the 4H polytype of SiC containing 10^20.45 Al dopant atoms/cm³ after growth at 2200 °C in a 10^−1 bar hydrogen ambient with anion share 1 was studied in HSE06 with charged-cell correction (remark: hydrogen from H2 or its compound with the anion, whichever gives it the lower chemical potential), where its acceptor depth equals 0.213 eV.

The (10-12) surface of Li2Ac3Rh7 [P63/mmc] was studied in r2SCAN, where its E_surf equals 1.30 J m⁻².

AlInO8Sb2 [C2/c, monoclinic] was studied in r2SCAN, where its calculated bandgap energy equals 2.42 eV.

Within vdW-DF3-opt2, a (001) slab of BiBrCl6 [C2, monoclinic] is found to have an ionization potential (IP) of 7.62 eV.

Hf4Hg3Rh4 [I4mm, tetragonal] was studied in r2SCAN+rVV10, where its max. atomic moment equals 0.23 μ_B, its μ_0M_s equals 0.03 T, its magnitude of the spin polarisation P at the Fermi energy equals 2 % and its energetic preference for ferromagnetism over the lowest-lying alternative ordering equals 11 meV per magnetic atom.

Within a fit to the RPA's screening (on r2SCAN's bands), RbGeCl3 [P21/m] is found to have a range-separation parameter μ of 1.23 Å⁻¹.

BAs, doped with 10^18.75 cm⁻³ Be, grown at 900 °C with anion share 1 was studied in r2SCAN, where its log10 hole carrier concentration (cm-3) equals 18.75 and its supersaturation expressed as a chemical potential difference equals -0.358 eV.

Si: the Si(001) surface with 4 N and 2 H added, structure 8160f4 was studied in r2SCAN, where its total energy change from the initial state equals -0.65 eV.

Within PBE, a (110) slab of inverse perovskite InLu3N is found to have an electron work function of 2.88 eV.

Within HSE (32% exact exchange), Al42Ga6N48 doped with sulfur and strained to −1% is found to have a formation energy ΔE_f from strain-free parent binaries of 18 meV per cation.

Within band alignment in G0W0 (on r2SCAN's bands), a (110) slab of GaGeLiO4 [P4_122, tetragonal] is found to have a quasiparticle ionisation energy (IE) from G_0W_0 of 8.46 eV and a one-shot GW electron affinity at the most stable facet of 2.71 eV.

Within r2SCAN+rVV10, the (201) surface of BiRhS [P213] is found to have an E_surf of 1.35 J m⁻².

Within r2SCAN+rVV10, delafossite LaCuO2 [R-3m] is found to have a volume per atom of 17.9 Å^3/atom. When it is measured, the volume is 18.10 Å³/atom (diffraction).

Within r2SCAN, B2 rhodium aluminide is found to have a volume per atom of 13.2 Å^3/atom.

Within HSE06, double perovskite Cl6Cs2LiLu is found to have a calculated E_g^dir of 6.72 eV.

C15 Fe2Zr was studied in r2SCAN, where its volume per atom equals 14.9 Å^3/atom. In the lab, Fe2Zr (Fd-3m) shows a volume of 14.83 Å³/atom (diffraction).

A (001) slab of NiZr2 [Cmcm, orthorhombic] (NM calculation) was studied in r2SCAN, where its electron work function equals 3.82 eV.

Within r2SCAN+rVV10, O8PbSi2Th [I-4m2, tetragonal] is found to have a calculated bandgap energy of 0.95 eV.

Within r2SCAN, with faces that PET-OMat relaxed and DFT didn't, O2STeU2 [P4mm, tetragonal] is found to have an E_f of a 5 nm particle (ML-relaxed slabs, no DFT relaxation) of -2.528 eV atom⁻¹.

ClO2SbZn [P4mm, tetragonal] was studied in r2SCAN+D4, where its heat of formation equals -1.48 eV atom⁻¹.

Within optB86b-vdW, RbLiO [Cmce] is found to have a heat of formation of -1.54 eV atom⁻¹.

Within r2SCAN, Ba2Cl2HgO2 [Cmce, orthorhombic] is found to have a heat of formation of -2.25 eV atom⁻¹.

The (011) surface of Zr3Cu4Ge4 [Immm] was studied in r2SCAN, where its electron work function equals 3.79 eV.

A (10-14) slab of Al3CoO6 [R-3, rhombohedral] (NM calculation) was studied in r2SCAN, where its E_surf equals 1.90 J m⁻².